At the r2SCAN level, barium magnesium antimonide (BaMg2Sb2) [#164] shows a K_0 of 40 GPa.
According to r2SCAN+rVV10, SrPt3O6 [Cmmm] has a K_0 of 208 GPa.
At the LDA level, Hf2CuGe4 [Cmcm] shows a K_0 of 138 GPa.
At the r2SCAN level, praseodymium molybdenum oxide (Pr6MoO12) [#148] shows a K_0 of 136 GPa.
According to r2SCAN, Ca2SiO4 [#164] has a K_0 of 92 GPa. Experiment gives Ca2SiO4 (P21/c) a bulk modulus of 103 GPa (powder).
According to r2SCAN+U, CrLiSi2O6 pyroxene [#15] has a K_0 of 136 GPa.
According to r2SCAN+rVV10, hafnium tin antimonide (Hf2SnSb3) [#115] has a K_0 of 97 GPa.
At the r2SCAN+U+rVV10 level, Li4CoSbO6 [C2] shows a K_0 of 122 GPa.
At the r2SCAN level, SrFeSbO5 [Pbam] shows a K_0 of 121 GPa.
According to r2SCAN+rVV10, TeSe2 [#164] has a K_0 of 31 GPa.
At the r2SCAN level, NbMo intermetallic [#221] shows a K_0 of 227 GPa.
At the r2SCAN level, CeMn4Al8 intermetallic [#139] shows a K_0 of 87 GPa.